compound	space group	system	theory	remark	result	expt.
LaCu2	No. 191	-	HSEsol	-	energy of formation -0.17 eV/atom	-
Na2Mg(CO3)2	R-3	-	vdW-DF2	-	bulk modulus 69 GPa	bulk modulus = 71.1 GPa (single crystal, synchrotron single-crystal XRD in a diamond-anvil cell to 13.7 GPa)
CdI2-type cobalt bromide	-	-	PBE+D3	D3 may have made this false; of the electrons alone, at long wavelengths	refractive index 2.98; birefringence 0.953	-
chalcopyrite ZnGeP2	I-42d	-	r²SCAN+D3	-	elastic constant C33 139 GPa; elastic constant C44 72.8 GPa; elastic constant C66 71.7 GPa	-
ThOTe	P4/nmm	-	vdW-DF-cx	-	energy of formation -2.72 eV/atom	-
γ-silver(I) tungstate	-	-	r²SCAN+rVV10	-	energy of formation -1.40 eV/atom	Ag2WO4 (phase not stated): formation enthalpy = -221.2 kcal/mol (298 K)
BaV2O6·H2O	No. 19	-	vdW-DF2	-	bulk modulus 33 GPa	-
Fe3Al2Si4	No. 63	-	r²SCAN+D4	-	lattice constant a 3.617 Å; lattice constant b 12.079 Å; lattice constant c 9.944 Å	a = 3.669, b = 12.385, c = 10.147 Å (293 K, diffraction, on the paper's own axes)
XA-type Fe2CoSi	-	-	HSE06	-	volume 11.7 Å³/atom	-
rock-salt manganese monoxide	-	-	HSE06	-	highest phonon at Γ with LO-TO splitting 542 cm⁻¹; LO phonon at Γ 542 cm⁻¹	zone-centre LO phonon = 552 cm⁻¹ (rocksalt, 298 K, IR reflectance)
barium zinc fluoride	No. 36	-	revPBE+D3, Reuss's bound, as under hydrostatic pressure	-	bulk modulus 51 GPa	-
C	Fd-3m	-	vdW-DF2	-	bulk modulus 400 GPa	bulk modulus = 442 GPa (diamond)
O'3-sodium nickelate	-	-	PBE+U	-	volume 10.5 Å³/atom	volume = 9.98 Å³/atom (diffraction)
Co2MnSn	No. 225	-	vdW-DF3-opt2	-	lattice constant a 5.939 Å	a = 6 Å (L2_1 full Heusler)
rock-salt KBr	Fm-3m	-	revPBE	-	highest phonon at Γ with LO-TO splitting 141 cm⁻¹; LO phonon at Γ 141 cm⁻¹	zone-centre LO phonon = 168 cm⁻¹ (Raman scattering)
uranium trialuminide	No. 221	-	PBE	-	lattice constant a 4.273 Å	a = 4.287 Å (cubic)
Mg3(BO3)2	Pnnm	on the r2SCAN+D4 structure	r²SCAN	-	electronic permittivity 2.75	-
perovskite KCuF3	I4/mcm	-	revTPSS	-	theoretical band gap 0.67 eV	-
orthorhombic Ag2SO4	Fddd	-	optB88-vdW	-	volume 14.0 Å³/atom	volume = 13.40 Å³/atom (diffraction)
Ru2Ge3	P-4c2	-	rev-vdW-DF2	-	volume 15.4 Å³/atom	volume = 14.76 Å³/atom (diffraction)
lutetium monosilicide	No. 63	-	r²SCAN	-	lattice constant a 4.131 Å; lattice constant b 10.230 Å; lattice constant c 3.748 Å	a = 4.15, c = 3.75 Å (on the paper's own axes)
hexagonal MnPtGa	-	-	PBE+D3	-	spin moment of Mn 3.46 μB	-
Cd4As2Br3	No. 205	-	LDA	-	energy of formation -0.44 eV/atom	-
Ag2Mo2O7	P-1	-	BLYP	it relaxed far from the starting structure	energy of formation -1.61 eV/atom	-
Ni3Sn4	No. 12	-	r²SCAN+D4	-	energy of formation -0.20 eV/atom	formation enthalpy = -168 kJ/mol
trirutile magnesium tantalate	-	-	HSE06+D3	-	energy of formation -2.97 eV/atom	-
Heusler Co2MnSi	No. 225	-	MS2	-	volume 10.9 Å³/atom	volume = 11.09 Å³/atom (diffraction)
Mn5Si3O12	No. 230	-	vdW-DF2	-	volume 11.1 Å³/atom	volume = 10.40 Å³/atom (diffraction)
alpha-cesium chloride	No. 221	-	r²SCAN+D4	-	static permittivity 7.2	static permittivity = 7.2 (infrared reflectivity oscillator fit)
AgCd2GaS4	Pmn21	-	PBEsol	-	theoretical band gap 1.02 eV	band gap = 2.15 eV (300 K)
Na2Ti2As2O	No. 139	-	revPBE	-	energy of formation -1.18 eV/atom	-
cobalt monophosphide	No. 62	-	vdW-DF-cx	-	spin moment of Co 0.00 μB	-